DFT results

Cd1 Mn2 Ni1 Sb2 [R3m], (10-10)-plane biaxial strain: -1% / DFT (PBEsol) / net magnetic moment: 1.24 μB per atom
ordered PbS$_{0.5}$Se$_{0.5}$ [R$\bar{3}$m, No. 166], (10$\bar{1}$0)-plane biaxial strain: +2.4%, cell clamped out of plane / DFT (PBE) / mean distance to the nearest neighbour: 3.061 Å / shortest distance from Se to its first shell of neighbours: 3.126 Å / longest distance from Se to its first shell of neighbours: 3.155 Å
Ti$_3$Nb$_2$Ru$_5$ [P2/m, No. 10], under uniaxial strain of +0.8% in the [100] direction / DFT (PBEsol) / density of states within about 0.2 eV of the Fermi level: 0.683 states/eV per atom / energy relative to the unstrained cell: 0.640 meV/atom / uniaxial stress, positive in tension: 2.073 GPa
ordered Sn$_{0.5}$Ge$_{0.5}$Se [Pmc2$_1$, No. 26], under uniaxial strain of +1% in the [100] direction / GLLB-SC / hole mass (harmonic mean over directions): 0.400 m_e
ordered Si$_{0.5}$Sn$_{0.5}$ [R$\bar{3}$m, No. 166], biaxially strained by +2% in the (11$\bar{2}$0) plane / DFT (PBE) (remark: without LO-TO splitting) / highest zone-center phonon frequency: 410 cm⁻¹
ordered WSe$_{1.75}$S$_{0.25}$ [Cm, No. 8], [001]–[010] shear strain: +2.25% / GFN1-xTB (tight binding) (remark: doubtful) / mean electron effective mass: 0.63 electron masses
β-Sn [I4$_1$/amd, No. 141], biaxially strained by -2% in the (001) plane / revTPSS / calculated band gap: 0.00 eV [expt.: unstrained Sn (I41/amd): band gap 0 eV (a metal, no gap)]
PbZnSTe [Pmmn] / PET-OMAD-S (machine-learned potential) / lowest optical phonon at the zone centre (negative if imaginary): -25.47 cm⁻¹
SnSeTe, ultrathin sheet / DFT (PBE) / density of states within about 0.2 eV of the Fermi level: 0.394 states/eV per atom
Sr$_4$Fe$_2$O$_7$ [Cmce, No. 64] / PBE+U / formation energy: -2.61 eV per atom
Tl$_3$VSe$_4$ [I$\bar{4}$3m, No. 217] / DFT (PBE) / lowest optical phonon at the zone centre (negative if imaginary): 28.38 cm⁻¹ / mean electronic relative permittivity: 8.660 / long-wavelength refractive index (mean over directions): 2.943 / birefringence (extraordinary less ordinary index): 0.000
ordered Sn$_{0.25}$Ge$_{0.75}$ [P$\bar{4}$m2, No. 115] / PBEsol+SOC / density of states within about 0.2 eV of the Fermi level: 0.058 states/eV per atom
zinc-blende AlAs [F-43m] / DFT (PBE) / volume: 23.6 Å³ per atom [expt.: volume 22.67 Å³/atom (diffraction)]
KAgO [I4/mmm], +1.5% shear strain between [110] and [001] / r2SCAN meta-GGA / energy relative to the unstrained cell: 0.145 meV/atom / shear stress: 0.131 GPa
SnOS [P2$_1$3, No. 198] / PET-OMat-S+D3(BJ) (machine-learned potential) / shear modulus (Hill average): 21.62 GPa / Young's modulus (Hill average): 60.67 GPa / elastic constant C11: 140.2 GPa / elastic constant C12: 86.61 GPa / elastic constant C44: 18.72 GPa / Poisson's ratio (Hill average): 0.403
CuMo$_3$ [R$\bar{3}$m, No. 166], with the lattice vectors of CuAl$_3$ / DFT (PBE) (remark: doubtful) / density of states within about 0.2 eV of the Fermi level: 1.229 states/eV per atom / mean Fermi velocity: 2.985 10⁵ m/s
Ti$_4$Al$_2$CN [P$\bar{3}$m1, No. 164], uniaxial strain ∥ [1$\bar{1}$00]: -1.5%, transverse dimensions constant / DFT (PBEsol) / calculated band gap: 0.00 eV
NiO2, sheet, +1.5% biaxial strain in its plane / PET-MAD-S 1.6 (machine-learned potential) (remark: without LO-TO splitting) / highest zone-center phonon frequency: 650 cm⁻¹
Pb$_2$CaI$_6$ [P3m1, No. 156] / SevenNet-l3i5+D3(BJ) (machine-learned potential) (remark: without LO-TO splitting) / highest zone-center phonon frequency: 181 cm⁻¹
LiInBr2 [P4/mmm] / HSE06@PBE / calculated smallest direct gap: 2.141 eV
ordered Al$_{0.75}$In$_{0.25}$N [Pm$\bar{3}$m, No. 221], at 6 GPa / PBEsol+D3(BJ) / calculated smallest direct gap: 3.537 eV
Si$_2$GeO$_6$ [C222, No. 21], at 20 GPa / DFT (PBE) / volume: 10.3 Å³ per atom
graphite (C) [P6$_3$/mmc, No. 194], biaxially strained by -0.8% in the (0001) plane / DFT-LDA / lowest optical phonon at the zone centre (negative if imaginary): 46.79 cm⁻¹
Mg$_2$CdSbCl$_3$ [P4/mmm, No. 123] / DFT (PBE) / volume: 25.4 Å³ per atom
CaRu2P2 [I4/mmm] / r2SCAN meta-GGA / density of states within about 0.2 eV of the Fermi level: 0.257 states/eV per atom
Ti$_2$W$_5$ [Fmmm, No. 69] / DFT (PBEsol) / density of states within about 0.2 eV of the Fermi level: 0.885 states/eV per atom
Li$_2$NbSe$_2$ [P$\bar{4}$m2, No. 115], with the lattice vectors of Li$_2$CrSe$_2$ / SevenNet-0 (machine-learned potential) (remark: without LO-TO splitting) / highest zone-center phonon frequency: 350 cm⁻¹
AlSb [Pmmn] / SevenNet-0 (machine-learned potential) (remark: without LO-TO splitting) / highest zone-center phonon frequency: 180 cm⁻¹ [expt.: AlSb (F-43m): highest zone-centre phonon 319 cm⁻¹ (infrared reststrahlen reflectivity)]
PtPd2Ni3Si3 [Amm2], -0.8% biaxial strain in the (010) plane / DFT (PBE) / lattice constant a: 3.480 Å / lattice constant b: 10.74 Å / lattice constant c: 6.139 Å / density: 9.675 g/cm³ / mean distance to the nearest neighbour: 2.372 Å / shortest distance from Si to its first shell of neighbours: 2.329 Å
TiSiN$_2$O [Cc, No. 9], at 8 GPa / r2SCAN meta-GGA / lattice constant a: 9.310 Å / lattice constant b: 5.515 Å / lattice constant c: 4.885 Å / density: 3.177 g/cm³ / mean distance to the nearest neighbour: 1.694 Å / shortest distance from O to its first shell of neighbours: 1.619 Å
ordered Ge$_{0.25}$Si$_{0.75}$ [Pmn2$_1$, No. 31], biaxially strained by -1.5% in the (010) plane / DFT (PBEsol) / volume: 20.2 Å³ per atom
In$_2$Ga$_3$Al$_3$N$_8$ [Pm, No. 6], biaxially strained by -1% in the (001) plane / DFT (PBEsol) / volume: 11.8 Å³ per atom